Calculated properties

tetragonal Mg₂SeS (space group P4/mmm) by PET-OMat-S (machine-learned potential) -> volume per atom 19.4 A^3/atom
rhombohedral LiBiCl₆ (space group R3̄) by PET-MAD-S 1.6 (machine-learned potential) -> volume per atom 25.4 A^3/atom
hexagonal osmium (Os) (space group P6₃/mmc), external pressure of 2.5 GPa by GGA-PBE -> volume per atom 14.0 A^3/atom [lab value: Os (P63/mmc) at ambient pressure: volume = 13.99 Å³/atom (diffraction)]
orthorhombic titanium monosilicide (TiSi) (space group Cmmm), sheared by +1.12% between the [010] and [001] axes by PET-OMAD-S (machine-learned potential) (remark: without LO-TO splitting) -> maximum zone-center phonon frequency (no LO-TO splitting) 368 1/cm
hexagonal titanium aluminide (TiAl) (space group P6̄m2), under biaxial strain of -3% in the (0001) plane by r²SCAN -> average DOS within approximately ±0.2 eV of the Fermi level 0.941 states/eV per atom, average Fermi velocity 3.544 10⁵ m/s
orthorhombic InGaPAs (space group Pmn2₁), under biaxial strain of +2% in the (001) plane by GGA-PBE -> volume per atom 25.5 A^3/atom
wurtzite lithium chloride, under biaxial strain of -0.8% in the (0001) plane by MACE-MPA-0 (machine-learned potential) -> volume per atom 21.4 A^3/atom [lab value: unstrained LiCl (Fm-3m): volume = 17.00 Å³/atom (diffraction)]
tetragonal HfZr₂Nb₂N₅ (space group I4mm) by GGA-PBE -> average DOS within approximately ±0.2 eV of the Fermi level 0.342 states/eV per atom